First-principles data

Ta3NbO10 in Amm2 was studied in PET-OMat-S (machine-learned potential), where its volume equals 18 Å³/atom.

Within DFT (PBEsol), Fe2RhAl in P4/mmm is found to have a volume of 12 Å³/atom.

Within PBE+U, Gd2Pd2In in P4/mbm is found to have a volume of 23 Å³/atom.

Experimentally, BaO2 (I4/mmm) has a volume of 16.52 Å³/atom (diffraction). tetragonal BaO2 in I4/mmm was studied in DFT (r2SCAN), where its volume equals 17 Å³/atom.